Computed values

Rb$_{2}$SnZn$_{2}$Te$_{4}$ (C2/m) by DFT (r2SCAN) (remark: doubtful) -> conduction-band effective mass 0.38 m₀
Pb$_{2}$AlTaO$_{6}$ (Fm$\bar{3}$m), under biaxial strain of -3% in the (001) plane, other dimensions fixed by WC -> E$_{strain}$ 32.62 meV atom⁻¹, avg. in-plane stress (+ = tension) -15.68 GPa
YTeH (C2/m) by PBE0-1/3+SOC -> calculated lowest direct bandgap 2.067 eV
TaNb$_{5}$N$_{3}$ (Cm) by DFT (r2SCAN) -> cell parameter a 5.303 angstrom, lattice parameter b 9.168 angstrom, unit cell dimension c 4.975 angstrom, theoretical density 9.441 g/cc, mean distance to the closest neighbouring atom 2.153 angstrom, conventional unit-cell parameter β 90.14 degrees
ScAl3N4 (Amm2), at 5 GPa by PET-MAD-S 1.6 (machine-learned potential) -> cell volume per atom 11.1 Å3/atom
ZnGaSn (Fmmm) by DFT (PBEsol) -> min. optical phonon freq. at Γ (imag. as negative) 20.47 1/cm
BaAg2As2 (P4/mmm) by rev-vdW-DF2 -> mean density of states in a window of roughly ±0.2 eV centred on E$_{F}$ 0.389 states/eV per atom
cesium iodide (Fm$\bar{3}$m) by PET-OMAD-S (machine-learned potential) (remark: without LO-TO splitting) -> ω$_{max}$(Γ) 58 1/cm; vs measured: CsI (Pm-3m): highest zone-centre phonon = 63.7 cm⁻¹ (give or take 1.7)
Co4P4SeS3 (R3) by MACE-MPA-0+D3(BJ) (machine-learned potential) -> cell volume per atom 13.4 Å3/atom
Cd2AuAg (Fm-3m) by PET-OMAD-S (machine-learned potential) -> E$_{f}$ -0.14 eV/atom
GeSi$_{3}$ (P$\bar{6}$m2) by PET-MAD-S 1.6 (machine-learned potential) -> cell volume per atom 20.8 Å3/atom
CsCuSe (Cmcm) by MACE-MPA-0 (machine-learned potential) (remark: doubtful: the cell is unstable against strain in DFT) -> bulk modulus B 13 GPa
In$_{5}$PAs$_{4}$ (I$\bar{4}$m2) by PBEsol+D3(BJ) -> cell volume per atom 26.8 Å3/atom
CsLiSnF6 (P312) by SevenNet-0 (machine-learned potential) -> min. optical phonon freq. at Γ (imag. as negative) 45.83 1/cm
TaMo$_{4}$N$_{5}$ (Amm2) by AM05 -> cell volume per atom 10.0 Å3/atom
Cd$_{2}$Zn$_{2}$S$_{3}$Se (Pmm2) by mBJ -> conduction-band effective mass 0.24 m₀